DFT results

Ca2YSe3 (P-3m1), on the lattice of Ca2YS3; HISS; computed bandgap 0.00 eV
CrPt6Cu (Fm-3m, cubic), external pressure of 4 GPa; r2SCAN; computed bandgap 0.00 eV
Cs2TaSBr5 (I4mm, tetragonal); CAM-B3LYP; computed bandgap 5.93 eV
VRhCoIr (Pmmm, orthorhombic), under biaxial strain of +1.6% in the (001) plane; PBEsol; computed bandgap 0.00 eV
Ni12AlBi3 (P4/mmm, tetragonal); r²SCAN+rVV10; computed bandgap 0.00 eV
CoRuCuAl2 (P4mm), +1.8% shear strain between [001] and [100]; WC; computed bandgap 0.00 eV
epsilon-indium monoselenide; r²SCAN+D3(BJ); computed bandgap 0.83 eV; vs experiment: band gap = 1.31 eV (4 K, near-band-edge photoluminescence peak)
Sn2ReS3Se3 (Cm, monoclinic); r²SCAN+SOC; computed bandgap 0.00 eV
HfO3 (Cmcm, orthorhombic), +1% equibiaxial strain in (010), other strain components zero; HSE06+D3(BJ); computed bandgap 5.27 eV
Sr2FeMoSe6 (Fm-3m, cubic); r2SCAN; computed bandgap 0.00 eV
Rb2Sn2AsBi (P3m1, trigonal); TPSSh; computed bandgap 0.51 eV
Ba2MnO4 (I4/mmm, tetragonal); PBEsol+DMFT; computed bandgap 0.97 eV
Rh2AuGe (Fm-3m), on the lattice of Rh2CuGe; PBEsol; computed bandgap 0.00 eV
LaFe3O4 (Pm-3n, cubic), fixed LaAg3O4 cell; r2SCAN; computed bandgap 0.00 eV
C24H20Si (P-421c, tetragonal), +1% equibiaxial strain in (110), other strain components zero; r²SCAN+D3(BJ)-ATM; computed bandgap 4.28 eV
Cu2SiS3 (Cc, monoclinic), fixed Cu2SiSe3 cell; r²SCANh; computed bandgap 2.26 eV; vs experiment: unstrained Cu2SiS3 (phase not stated): band gap = 2.56 eV
Ru2CoAgAl6 (Amm2, orthorhombic), external pressure of 10 GPa; PBEsol; computed bandgap 0.00 eV
Ta2WPtSe8 (P-6m2, hexagonal); vdW-DF3-opt1; computed bandgap 0.00 eV
TaIrCo4 (F-43m, cubic), under biaxial strain of +0.75% in the (001) plane; HSE06; computed bandgap 0.00 eV
La2BiScSe6 (Fm-3m, cubic), external pressure of 1 GPa; HSEsol; computed bandgap 1.34 eV
4H(b)-tantalum diselenide, under biaxial strain of +2.4% in the (10-10) plane; PBEsol; computed bandgap 0.00 eV; vs experiment: unstrained TaSe2 (2H, P63/mmc): band gap = 0 eV (a metal, no gap)
TiNbV2N4 (P4/mmm, tetragonal), under biaxial strain of -1% in the (110) plane; r2SCAN; computed bandgap 0.00 eV
Pb3CdSe2Te2 (R-3m, rhombohedral), fixed Pb3ZnSe2Te2 cell; TASK; computed bandgap 1.09 eV
In2Ga2Te3Se3 (Cm, monoclinic); PBE0; computed bandgap 1.67 eV